Calculated properties

* tetragonal AlRhRuW in P4mm, No. 99: r2SCAN+rVV10 (remark: doubtful: it includes the strain energy of another functional's geometry) formation energy -0.49 eV/atom
* rhombohedral InScN2 in R-3m, No. 166: DFT (PBE) formation energy -0.81 eV/atom
* rock-salt titanium monocarbide: PET-MAD-S 1.6 (machine-learned potential) formation energy -1.05 eV/atom [experiment: formation enthalpy = -186 kJ/mol (298 K, calorimetry)]
* tetragonal Zr2HfCN2 in I4mm, No. 107: DFT (PBE) (remark: doubtful: it includes the strain energy of another functional's geometry) formation energy -1.65 eV/atom
* trigonal Ag2AuSb in P-3m1, No. 164: DFT (r2SCAN) formation energy 0.13 eV/atom
* cubic SnAgNi2 in Fm-3m, No. 225: DFT-LDA formation energy -0.02 eV/atom
* tetragonal RuLaSi3 in I4mm, No. 107: DFT (PBEsol) formation energy -0.77 eV/atom
* cubic cadmium selenide in F-43m, No. 216: AM05 formation energy -0.57 eV/atom [experiment: CdSe (hexagonal, P63mc): formation enthalpy = -136 kJ/mol]
* cubic cesium hexachlorogermanate in Fm-3m, No. 225: DFT (PBEsol) formation energy -1.49 eV/atom [experiment: formation enthalpy = -1451 kJ/mol, or -1.671 eV/atom (single crystal, 298 K)]
* InBN2 in P-4m2: DFT (PBE) formation energy 0.06 eV/atom
* rhombohedral Hf2CO in R3m, No. 160: DFT (r2SCAN) formation energy -1.55 eV/atom
* Al4P3Sb in R3m: DFT (r2SCAN) formation energy -0.55 eV/atom